At the evGW0 from r2SCAN level, KNaSc2O4 in R-3m shows a smallest direct gap from eigenvalue self-consistent GW0 of 7.39 eV.
Experiment gives Rh2O3 (III, Pbca) a band gap of 1.2 eV. At the evGW0 from r2SCAN level, rhodium oxide (Rh$_{2}$O$_{3}$) in #60 shows a smallest direct gap from eigenvalue self-consistent GW0 of 1.62 eV.
At the evGW0 from r2SCAN level, lithium zinc chloride (Li$_{2}$ZnCl$_{4}$) in #65 shows a smallest direct gap from eigenvalue self-consistent GW0 of 7.61 eV.
When CdSiAs2 (I-42d) is measured, the band gap is 1.6 eV. At the evGW0 from r2SCAN level, chalcopyrite CdSiAs$_{2}$ shows a smallest direct gap from eigenvalue self-consistent GW0 of 1.55 eV.
Experimentally, CdI2 (P63mc) has a smallest direct gap of 3.8 eV (at an unstated temperature, by optical reflectivity, on a single crystal). At the evGW0 from PBE level, 2H-CdI$_{2}$ shows a smallest direct gap from eigenvalue self-consistent GW0 of 4.02 eV.
At the evGW0 from r2SCAN level, KMg2InCl6 in P4/mmm shows a smallest direct gap from eigenvalue self-consistent GW0 of 6.87 eV.
According to evGW0 from r2SCAN, Ca3SbN in Pm-3m has a smallest direct gap from eigenvalue self-consistent GW0 of 1.57 eV.
According to evGW0 from r2SCAN, calcium vanadium oxide (CaV$_{2}$O$_{6}$) in #12 has a smallest direct gap from eigenvalue self-consistent GW0 of 5.75 eV.
In the lab, ZrIrSb (F-43m) shows a smallest direct gap of 1.9 eV (powder, diffuse reflectance). At the evGW0 from PBE level, ZrIrSb in F-43m shows a smallest direct gap from eigenvalue self-consistent GW0 of 2.17 eV.
According to evGW0 from r2SCAN, potassium lithium aluminum chloride (K$_{2}$LiAlCl$_{6}$) in #164 has a smallest direct gap from eigenvalue self-consistent GW0 of 8.26 eV.
At the evGW0 from r2SCAN level, SiB$_{2}$O$_{5}$ in #5 shows a smallest direct gap from eigenvalue self-consistent GW0 of 10.25 eV.
At the evGW0 from r2SCAN level, Y$_{2}$O$_{2}$Se in #164 shows a smallest direct gap from eigenvalue self-consistent GW0 of 4.13 eV.
At the evGW0 from r2SCAN level, CaAl$_{12}$Si$_{4}$O$_{27}$ in #147 shows a smallest direct gap from eigenvalue self-consistent GW0 of 9.60 eV.